Computed values

r2SCAN run on francium ytterbium fluoride (Fr2YbF4) (space group I4/mmm) finished: calculated energy gap including spin-orbit interaction = 0.00 eV
r²SCAN+rVV10 run on strontium lanthanum antimonide (SrLa3Sb3) (space group P213) finished: calculated energy gap including spin-orbit interaction = 0.00 eV
r²SCAN+rVV10 run on lanthanum tin antimonide (La5Sn2Sb2) (space group Cmce) finished: calculated energy gap including spin-orbit interaction = 0.00 eV
r2SCAN run on intermetallic CrPd8Pt2 (space group C2/m) finished: calculated energy gap including spin-orbit interaction = 0.00 eV
r2SCAN run on intermetallic Pd3Pt4In (space group C2/m) finished: calculated energy gap including spin-orbit interaction = 0.00 eV
HSE06 run on Bi5Sb7 (space group Cm) finished: calculated energy gap including spin-orbit interaction = 0.00 eV
r2SCAN run on UPb3 (space group Pm-3m) finished: calculated energy gap including spin-orbit interaction = 0.00 eV [lab value: band gap 0 eV (a metal, no gap)]
HSE06 run on Cu2AuAsSe4 (space group I-42m) finished: calculated energy gap including spin-orbit interaction = 0.00 eV